Calculated properties

Crystal	Symmetry	System	Method	Remark	Result	measured
Sb2Se3	R-3c, no. 167	(0001) slab, top layer Sb, then 3 Se, from the bulk band edges	r2SCAN+rVV10	-	ionization energy 4.58 eV	Sb2Se3 (orthorhombic, Pbnm setting, Pnma): ionisation energy = 5.13 eV ((100) face, XPS valence band edge and secondary electron cut-off)
spinel Mg2GeO4	-	lithium replacing magnesium	DD-RSH-CAM	further charges may be stable	acceptor level (0/−1) above Ev 2.49 eV; acceptor level (0/−1) below Ec 4.72 eV	-
BaMg3(CO3)4	R32, no. 155	barium-site vacancy	r2SCAN with HSE06 band edges	further charges may be stable	number of unpaired spins in charge state -1 1; number of unpaired spins in charge state -2 0.00	-
Ba2TmNbO6	Fm-3m	Tm vacancy	HSE06 hybrid DFT	4f levels left out	triple donor level (+3/+2) above Ev 1.27 eV; triple donor level (+3/+2) below Ec 3.23 eV	-
ThO2	-	thorium vacancy (V_Th) diffusion, fluorite-type, q=-4	r2SCAN meta-GGA	not checked against measurements	migration energy for a nearest-neighbour jump of 3.96 Å 5.39 eV	-
Cu2CdSiSe2S2	C2, no. 5	(100) slab, top layer a half layer of Cu, then SeS	r2SCAN meta-GGA	-	γ_surf 0.33 J m⁻²	-
Rb4Mg3H10	Cmce	Co on Mg's site, site 4a at 0 0 0	r2SCAN with HSE06 band edges	further charges may be stable	number of unpaired spins in charge state +1 0.00; number of unpaired spins in charge state 0 1; number of unpaired spins in charge state -1 2	-
ordered Sr0.5Ca0.5O2	C2/m, no. 12	(20-1) slab, top layer O, then Sr, from the bulk band edges	r2SCAN meta-GGA	-	ionization energy 4.07 eV	-
Sr2CaBN3	P4/mmm, no. 123	lanthanum replacing calcium	HSE06 hybrid DFT	-	donor level (+1/0) above Ev 1.70 eV; donor level (+1/0) below Ec 0.00 eV	-
CaFeC	P4/nmm, no. 129	-	r2SCAN+rVV10	-	magnetization M 0.00 μB per atom	-
Bi4O7	P-1	N on O's site, site 2i at 0.11 0.91 0.77	r2SCAN with HSE06 band edges	-	triple donor level (+3/+2) above Ev 0.56 eV; triple donor level (+3/+2) below Ec 1.63 eV	-
LiBH4·H2O	P21/c	-	r2SCAN+rVV10	-	formation energy -0.62 eV/atom	-
KAgHfTe2Se	P21/m, no. 11	-	r2SCAN+rVV10	-	computed band gap 0.27 eV	-
LiLa4CuO8	Cmmm	(131) surface, ending in half a plane of O over 2 La	r2SCAN meta-GGA	-	γ_surf 1.16 J m⁻²	-
Ca2Ru2O7	Fd-3m, no. 227	neutral oxygen-site vacancy, Wyckoff position 8a at (0.12, 0.12, 0.12), O-rich limit	r2SCAN meta-GGA	-	ΔEf 1.53 eV	-
monoclinic ZrO2	P21/c	Ga on Zr's site next to Ta on Zr's site	PBE0	some electrons of Ga_Zr–Ta_Zr(-3) may be the host's own	transition level (−1/−3) above Ev 5.57 eV	-
Ti4MoC4	I4/m, no. 87	-	r2SCAN meta-GGA	-	computed band gap 0.00 eV	-
Sr2MgBiSb	Cmc21, no. 36	aluminum replacing magnesium	HSE06 hybrid DFT	-	donor level (+1/0) above Ev 1.16 eV; donor level (+1/0) below Ec 0.02 eV	-
LiInP2Se6	C2	-	r2SCAN+rVV10	-	cell volume per atom 24.3 Å³ per atom	-
WS0.5Se1.5	P63/mmc	random alloy	r2SCAN+rVV10	-	ΔE_mix 1.9 meV/atom; interaction parameter of mixing Ω_mix 0.015 eV per shared site; D_calc 8.77 g/cm^3; relative excess volume V^E/V_Vegard 0.4 %	-
Ba3Mn2IrO9	R-3m	(10-14) surface, ending in half a plane of O over Ba, from the bulk band edges	r2SCAN meta-GGA	-	ionization energy 3.71 eV	-
Sr2RhO4	I41/acd	(001) surface, ending in O over Sr	r2SCAN meta-GGA	-	isotropic part of the surface stress tensor (positive for tension) 1.7 N/m	-
AgAlS2	P3m1, no. 156	sulfur-site vacancy	DD-RSH-CAM	further charges may be stable; The perfect crystal gains by a distortion that a defect or a carrier set off in another calculation, so it is probably unstable at 0 K, and these numbers are for the undistorted form	transition level (+2/0) above Ev 1.99 eV; transition level (+2/0) below Ec 1.11 eV	-
(AsxSb1−x)2Te3 (x = 0.3665)	R-3m, no. 166	random-alloy phase	r2SCAN+rVV10	-	cell volume per atom 31.4 Å³ per atom	-